[DFT-r2SCAN] Rh5Cu3 (Cmmm, #65): ΔE_f = 0.10 eV/atom
[BEEF-vdW] Ta5Cr (P-3m1, #164): DOS within ~0.2 eV of E_F = 1.224 states/eV per atom
[HSE06+D3] In2S2Se (R-3m, #166): ρ = 5.249 g/cm^3, mean NN distance = 2.594 Å, cell length a = 3.846 Å, lattice parameter c = 27.62 Å, mean distance between the indium site and the 6 closest atoms = 2.713 Å
[DFT-PBEsol] Mg2ScCd (I4/mmm, #139): DOS within ~0.2 eV of E_F = 0.483 states/eV per atom
[DFT-PBEsol] FeCoPdNi (P2/m, #10), +1% biaxial strain parallel to (001): net spin moment = 1.38 μB per atom [expt.: unstrained Fe0.25Co0.25Ni0.25Pd0.25 (alloy, Fm-3m): saturation moment per atom 1.458 μB (50 K, isothermal magnetization curve)]
[PET-OMAD-S (machine-learned potential)] Rh2Pt5 (C2/m, #12), ε_[100] = +1%, uniaxial: E_strained − E_unstrained = 0.967 meV/atom, uniaxial stress (tension positive) = 2.108 GPa
[DFT-HSE06] La3Au3Bi4 (I-43d, #220), pressure: 1 GPa: cell length a = 10.31 Å, ρ = 11.17 g/cm^3, mean NN distance = 2.977 Å, shortest Au nearest-neighbour distance = 2.900 Å, distance from gold to the furthest atom in its first coordination sphere = 3.157 Å, ΔV/V = -1.280 %
[PET-MAD-S 1.6 (machine-learned potential)] ordered Ta0.5Nb0.5C (P2/m, #10), ordered variant in P2/m: B_0 = 233 GPa
[DFT-r2SCAN] B4PAsBiSb (Pm, #6): volume per atom = 15.9 Å³/atom
[DFT-PBEsol] TaRh (Pnma, #62): lowest optical phonon frequency at Γ (imaginary shown as negative) = -47.19 cm^-1
[TASK] Li2TlAsS4 (I-42m, #121), +1.5% biaxial strain parallel to (100): effective mass of electrons = 0.94 m0
[mBEEF] L12 FePt3 (Pm-3m, #221), ε_[111] = -0.8%, uniaxial (remark: not the ground state): volume per atom = 14.1 Å³/atom [expt.: unstrained FePt3 (Pm-3m): volume 14.42 Å³/atom (diffraction)]
[DFT-r2SCAN] CaYB2S6 (R-3, #148), pressure: 1 GPa: DOS within ~0.2 eV of E_F = 0.698 states/eV per atom
[PET-OMat-S (machine-learned potential)] Ca2MgMoO6 (C2/m, #12): lowest optical phonon frequency at Γ (imaginary shown as negative) = 87.83 cm^-1
[DFT (LDA)] Na2HCl (P4/mmm): volume per atom = 18.2 Å³/atom
[DFT-HSE06] ordered Hf0.5Zr0.5S0.25Se1.75 (P3m1, #156): theoretical VBM–CBM gap = 0.99 eV